DFT results

Task: estimate the LDA result for fcc Au (-0.8% biaxial strain in the (001) plane).
Answer: density of states within about 0.2 eV of the Fermi energy 0.282 states/eV per atom, ⟨v$_F$⟩ 13.44 10⁵ m/s, strain energy 0.578 meV/atom and average in-plane stress (σ$_{xx}$ + σ$_{yy}$)/2 (tensile > 0) -0.801 GPa

Q: What does PBEsol give for HfVO4 (space group Pmn21)?
A: The average volume per atom is 11.1 Å3/atom.

Task: estimate the LAK result for A15 Mo3Si (space group Pm-3n).
Answer: average volume per atom 15.1 Å3/atom
Measurements on it find a volume of 14.61 Å³/atom (diffraction).

Task: estimate the HSE06@PBE result for Cd2ZnTe3 (space group Cm).
Answer: calculated direct band gap 1.309 eV

Q: What does PBE give for Li$_2$TaNbO$_6$ (space group #146) (+3.6% shear strain between [0001] and [1-100]) (remark: doubtful)?
A: The hole effective mass (harmonic mean over directions) is 1.838 m0.

Q: What does PBE give for AgLiNb$_2$O$_6$ (space group #146) (on the lattice of NaLiNb2O6)?
A: The average nearest-neighbor distance is 1.964 angstrom and the average distance from the Ag site to its 6 nearest neighbors is 2.523 angstrom.

Task: estimate the GW (G0W0 from PBEsol) result for 3R-WS2 (space group R3m) (+2% uniaxial strain along [0001]).
Answer: calculated band gap E$_g$ 1.40 eV
In experiments on unstrained WS2 (3R, R3m), the optical gap is 2.07 eV.

Task: estimate the MACE-MPA-0 (machine-learned potential) result for InGa3O6 (space group R-3) (R-3 order with 12% unlike pairs).
Answer: E$_{form}$ -1.90 eV/atom